DFT results

Within r²SCAN, CaGa2Ge2O8 (space group P-1) is found to have a ΔHf of -2.1 eV/atom.

Within r2SCAN+rVV10, Bi3AgRh3Li2 (space group P63/mcm) is found to have a ΔHf of -0.2 eV/atom.

Within r²SCAN, GaAgPt3Ge (space group P-6m2) is found to have a ΔHf of -0.4 eV/atom.

Within optB86b-vdW, (H3O)NO3 (space group R3) is found to have a ΔHf of -0.7 eV/atom.

Tl2Mg (space group I4/mmm) was studied in r²SCAN, where its ΔHf equals 0.0 eV/atom.

Rh4OsEu2B4 (space group Fmmm) was studied in r²SCAN, where its ΔHf equals -0.6 eV/atom.

ReAsTe (space group Pmn21) was studied in r²SCAN, where its ΔHf equals 0.0 eV/atom.

BaIn2Cl6 (space group R-3) was studied in GGA-PBEsol, where its ΔHf equals -1.5 eV/atom.

Ga2RuPa (space group Cmcm) was studied in GGA-PBE, where its ΔHf equals -0.5 eV/atom.

Within r2SCAN+rVV10, Na3AlF6 (space group P-31c) (no spin) is found to have a ΔHf of -3.4 eV/atom. As measured, Na3AlF6 (α, P21/c) has a formation enthalpy of -3309.5 kJ/mol (298 K).

Within r²SCAN, RbKBr2O6 (space group R3m) is found to have a ΔHf of -0.7 eV/atom.

Zr2AuH2 (space group I4/mmm) was studied in r²SCAN, where its ΔHf equals -0.6 eV/atom.

Within r2SCAN+rVV10, HfS2 (hafnium disulphide) (space group Pa-3) is found to have a ΔHf of -1.5 eV/atom.

Within GGA-PBEsol, TlInO4H4 (space group C2) is found to have a ΔHf of -1.1 eV/atom.

Cs4TeO5 (space group I4) was studied in HSE, where its ΔHf equals -1.4 eV/atom.

ThAg2Tl2Te4 (space group C2/m) was studied in r2SCAN+rVV10, where its ΔHf equals -0.7 eV/atom.

Si4OCl4 (space group P2/m) was studied in r2SCAN+D4, where its ΔHf equals -1.2 eV/atom.

Within r²SCAN, Cu2CdGeTe4 (space group I-42m) is found to have a ΔHf of -0.2 eV/atom.

Within r²SCAN, LiKSeO3 (space group Cmc21) is found to have a ΔHf of -1.6 eV/atom.

PdBa2Ge3 (space group P6/mmm) was studied in r²SCAN, where its ΔHf equals -0.7 eV/atom.

Within r²SCAN, HgTi3O (space group Pm-3m) is found to have a ΔHf of -1.2 eV/atom.

Within r²SCAN, ZrPdTe4 (space group Pc) is found to have a ΔHf of -0.6 eV/atom.

Bi2AsS2 (space group C2/m) was studied in optB86b-vdW, where its ΔHf equals -0.3 eV/atom.

Bi2Se3 (space group Cm) was studied in r2SCAN+rVV10, where its ΔHf equals -0.4 eV/atom. Experimentally, Bi2Se3 (R-3m) has a formation enthalpy of -139.6 kJ/mol (powder, 298 K, EMF of concentration cells).

YPb2SbO6 (space group R3) was studied in r²SCAN, where its ΔHf equals -2.1 eV/atom.

Within r²SCAN, CuAsP (space group P21/c) is found to have a ΔHf of -0.1 eV/atom.

Within r2SCAN+rVV10, Ga2SrSiS6 (space group P1) is found to have a ΔHf of -1.2 eV/atom.

PdIrLu2 (space group Pmc21) was studied in r²SCAN, where its ΔHf equals -0.9 eV/atom.

BiBrCl2 (space group C2/m) was studied in r2SCAN+D4, where its ΔHf equals -1.1 eV/atom.

SnBaP2S6 (space group P21) was studied in r2SCAN+rVV10, where its ΔHf equals -0.9 eV/atom.

RbBr3 (rubidium tribromide) (space group P4/mmm) was studied in r2SCAN+rVV10, where its ΔHf equals -1.0 eV/atom. In experiments on RbBr3 (Pnma), the formation enthalpy is -100 kcal/mol (298 K).

BaNiF6 (space group R-3m) was studied in r2SCAN+U, where its ΔHf equals -2.7 eV/atom.